First-principles data

Compound, Space group, Theory, ΔHf [eV/atom], lab value
TlTaSe3, "Cmc2_1, no. 36", r²SCAN+rVV10, -0.72, -
Co3Ni2Be5, "P4/mmm, no. 123", r2SCAN meta-GGA, -0.31, -
Rb2LiScBr6, Fm-3m, r2SCAN meta-GGA, -1.97, -
Lu3ScO6, "R-3, no. 148", HSE06 hybrid DFT, -3.69, -
Tl2CdTe2, Ibam, r²SCAN+rVV10, -0.36, -
ilmenite nickel titanium oxide, -, GGA-PBE, -2.07, "formation enthalpy -287.35 kcal/mol, or -2.4921 eV/atom (298 K)"
LiF·3H2O, "P6_322, no. 182", r²SCAN+rVV10, -1.42, -
Ni4Hf4S11, P-3m1, r2SCAN meta-GGA, -1.25, -
NaCaBi, Pnma, r2SCAN meta-GGA, -0.84, -
ThV6Sn6, "P6/mmm, no. 191", r²SCAN+rVV10, -0.25, -
Na3Mn2NiAs3, "P4/nmm, no. 129", r2SCAN meta-GGA, -0.59, -
BaCaZr2O6, "Pmc2_1, no. 26", r2SCAN meta-GGA, -3.55, -
beta-strontium disilicide, "I4_1/amd, no. 141", r2SCAN meta-GGA, -0.41, "formation enthalpy -120.9 kJ/mol, or -0.4177 eV/atom (298 K, Knudsen effusion mass spectrometry and weight loss)"
KNaCr2F6, "P2_1, no. 4", GGA-PBE, -2.44, -
RbP2N3S, "C2/m, no. 12", r²SCAN+rVV10, -0.80, -
LiAgHgO2, "Cc, no. 9", r2SCAN meta-GGA, -0.79, -